compound, symmetry, case, method, remark, result, experiment
aluminum orthoniobate, "Imm2, orthorhombic", -, GGA-PBEsol, -, mean atomic volume 17 Å³/atom, -
MgZnO2, P3m1, P3m1 order with 33% unlike pairs, GGA-PBE, -, calculated VBM–CBM gap 1.6 eV, "Mg0.5Zn0.5O (alloy): band gap 4.5 eV (film, metastable solid solution)"
Ti2Rh3Co3, P-4m2, +1% biaxial strain in the (001) plane, GGA-PBE, -, εzz (z normal to the (001) plane) -1.108 %, -
PtReS3Se, "P3m1, trigonal", -, PBE+D3(BJ), -, net spin moment 0.0 μB per atom, -
ordered Sn0.5Ge0.5O2, "Cmmm, orthorhombic", applied [010]–[001] shear of +1.5%, GW (G₀W₀@PBE), -, calculated VBM–CBM gap 2.1 eV, -
MnFe3N, P4/mmm, +4.5% shear strain between [001] and [110], GGA-PBEsol, -, nearest-neighbor distance averaged over all atoms 2.005 Å; shortest center-to-vertex distance in the Mn coordination polyhedron 1.831 Å; first-shell Mn bond distance (max.) 1.831 Å, -
VFePd3Ni3, P-4m2, -, SevenNet-l3i5 (machine-learned potential), without LO-TO splitting, highest-frequency Γ mode without LO–TO splitting 253 1/cm, -
ordered AlIn0.5Ga0.5O3, "R3, rhombohedral", external pressure of 4 GPa, GGA-PBEsol, -, volumetric strain -1.825 %, -
RbScRu2O6, "P4/mmm, tetragonal", -, r²SCAN, -, average DOS within approximately ±0.2 eV of the Fermi level 0.519 states/eV per atom, -
LaPb2TaO6, "C2/m, monoclinic", -, LAK, -, directional harmonic mean hole mass ⟨1/mh*⟩⁻¹ 0.915 mₑ, -
magnesium monoxide, "P42/mnm, tetragonal", -, LDA, doubtful: it includes the strain energy of another functional's geometry, E − EWZ 30.27 meV/atom, -
Pb6SeS5, "C2/m, monoclinic", biaxially strained by +0.75% in the (010) plane, GGA-PBE, -, first-shell S bond distance (max.) 3.059 Å; εzz (z normal to the (010) plane) -0.551 %, -
ordered TiSi0.5Ge0.5, "Pmmm, orthorhombic", -, GGA-PBEsol, -, average DOS within approximately ±0.2 eV of the Fermi level 0.604 states/eV per atom; average band velocity magnitude at EF 3.706 10⁵ m/s, -
ordered MoS0.25Se1.75, "Pm, monoclinic", +2% axial strain in the [100] direction, GFN1-xTB (tight binding), doubtful: it relaxed to a cell whose proportions differ from the given one's by over 8%, calculated VBM–CBM gap 0.9 eV, -
zinc blende silver monobromide, -, biaxially strained by +1% in the (001) plane, LDA, -, calculated VBM–CBM gap 0.8 eV, "unstrained AgBr (Fm-3m): band gap 2.5 eV (powder, UV-vis diffuse reflectance)"
CuF2, P42/mnm, -1.2% biaxial strain in the (001) plane, MACE-MPA-0 (machine-learned potential), -, energy difference ΔE with respect to the unstrained lattice 0.648 meV/atom; direction-averaged in-plane stress σip (positive for tension) -0.814 GPa, -
MnPt2Al, "Fm-3m, cubic", -, revPBE, -, calculated VBM–CBM gap 0.0 eV, -
Ag9CuIn2Sn4, Cm, +1% uniaxial strain along [100], GGA-PBEsol, -, lattice parameter a 10.71 Å; lattice parameter b 9.610 Å; c-axis lattice parameter 5.915 Å; mass density 9.493 g cm⁻³; nearest-neighbor distance averaged over all atoms 2.853 Å; shortest center-to-vertex distance in the Cu coordination polyhedron 2.775 Å, -
TaNbC2, P-6m2, -, LDA, -, average DOS within approximately ±0.2 eV of the Fermi level 0.435 states/eV per atom; average band velocity magnitude at EF 6.157 10⁵ m/s, -
YSc4InN6, "Cm, monoclinic", applied [010]–[001] shear of +2.4%, HSE, -, calculated minimum vertical band gap 1.919 eV, -
ordered In0.75Al0.25As, "Cm, monoclinic", applied [001]–[010] shear of +0.75%, LDA, -, energy difference ΔE with respect to the unstrained lattice 0.155 meV/atom; shear stress component 0.259 GPa, -
Ni2OSCl2, Pmm2, -, rev-vdW-DF2, -, formation energy from the elements -0.6 eV/atom, -
ordered Hf0.25Zr0.25Ti0.5O2, "Cmm2, orthorhombic", -0.5% axial strain in the [100] direction, PET-MAD-S 1.6 (machine-learned potential), -, energy difference ΔE with respect to the unstrained lattice 0.356 meV/atom; axial stress under uniaxial loading (tensile positive) -2.000 GPa, -
ordered Ga0.75Al0.25As, "P3m1, trigonal", -0.75% axial strain in the [0001] direction, GW (G₀W₀@PBE), -, calculated minimum vertical band gap 1.329 eV, "Ga0.75Al0.25As (alloy, F-43m): band gap 1.81 eV (film, 300 K, direct, reflectivity)"
FeCoMnNi, "Pmmm, orthorhombic", -1% axial strain in the [100] direction, LDA, -, average DOS within approximately ±0.2 eV of the Fermi level 1.517 states/eV per atom; average band velocity magnitude at EF 2.362 10⁵ m/s; spin polarisation near the Fermi level 37.00 %; highest spin magnetic moment among all atomic sites 1.560 Bohr magnetons, -
FeCSe3, "R-3c, rhombohedral", -, HSE, -, net spin moment 0.4 μB per atom, -
CoFe, "R-3m, rhombohedral", -, r²SCAN, -, net spin moment 0.0 μB per atom, CoFe (phase not stated): saturation moment per atom 2.4 μB (293 K)
ordered ZnS0.5Se0.5, "P3m1, trigonal", biaxially strained by -3% in the (0001) plane, GGA-PBEsol, -, εzz (z normal to the (0001) plane) 1.978 %, -
GaAlSbBi, Pmm2, -, GGA-PBEsol, -, calculated VBM–CBM gap 0.0 eV, -
Sr2ZrRuO6, "I4/m, tetragonal", biaxially strained by +3.6% in the (001) plane, r²SCAN, -, average DOS within approximately ±0.2 eV of the Fermi level 0.235 states/eV per atom; spin polarisation near the Fermi level -100 %; highest spin magnetic moment among all atomic sites 1.474 Bohr magnetons; energy difference ΔE with respect to the unstrained lattice 29.89 meV/atom; direction-averaged in-plane stress σip (positive for tension) 9.690 GPa, -
Li4CaZnSn2, R-3m, on the lattice of Li4CaCdSn2, vdW-DF-cx, -, average DOS within approximately ±0.2 eV of the Fermi level 0.300 states/eV per atom, -
Sn3Zr3C4Ge2, "P3m1, trigonal", -, r²SCAN+rVV10, -, average DOS within approximately ±0.4 eV of the Fermi level 0.323 states/eV per atom, -